Simulation summary

At the r2SCAN level, ScBiS2 [C2/c] shows a near-Fermi-level density of states (DOS, window half-width ≈ 0.4 eV) of 0.125 states/eV per atom.

According to r²SCAN+D3(BJ), tetragonal LaOBiS2 has a calculated energy gap of 1.04 eV. As measured, it has an optical gap of 1.0 eV (from a Tauc plot that assumes a direct transition, at an unstated temperature, by diffuse reflectance, on a powder).